DFT results

r2SCAN+U gives Mo3O4 (space group I41/amd) a shear modulus of 45 GPa and a Young's modulus of 122 GPa.

r²SCAN predicts that a neutral thallium vacancy in W2GdTlO8 (space group I-4) has a change of the net moment by a vacancy of -0.92 μB.

HSE06 gives IrSi3As3 (space group Cm) a net magnetic moment of 0.00 μB per atom.

r²SCAN gives the (0001) surface of Sr2PtGa3 (space group P-6m2) (remark: on the Sr side of (0001), C next to Sr, H to Pt and Sr) a barrier to splitting gaseous CH4 in r2SCAN of 1.04 eV, an energy of CH4's fragments side by side in r2SCAN of -0.07 eV and a transition-state energy for splitting CH4 in r2SCAN of 1.04 eV.

r2SCAN+rVV10 predicts that In24Ba28OSe19 (space group Cm) has a volume of 33.8 Å³ per atom.

HSE06 predicts that Ca4As2O (space group Pnma) has a calculated band gap of 1.38 eV.

r²SCAN gives ZnBeC2N4 (space group I212121) a net magnetic moment of 0.00 μB per atom.

vdW-DF-cx predicts that PdBiTe (space group P3m1) has a density of 9.72 g/cm³, an energy above competing phases of 46 meV/atom and a states at Fermi level of 0.50 per eV per atom. Experimentally, PdBiTe (michenerite, P213) has a density of 10 g/cm³.

r2SCAN+U predicts that gillespite (FeBaSi4O10) has a volume of 14.4 Å³ per atom. Experiment gives it a volume of 14.19 Å³/atom (diffraction).

HSE06 gives V2Ba2O7 (space group P-1) a calculated band gap of 5.24 eV. Experiment gives it a band gap of 3.09 eV (powder, UV-visible absorption edge).

r2SCAN+rVV10 predicts that Y2BeTe4 (space group Pnma) has a bulk modulus of 46 GPa.

r2SCAN+rVV10 predicts that Hf6C5Sb2 (space group R-3m) has a volume of 15.7 Å³ per atom.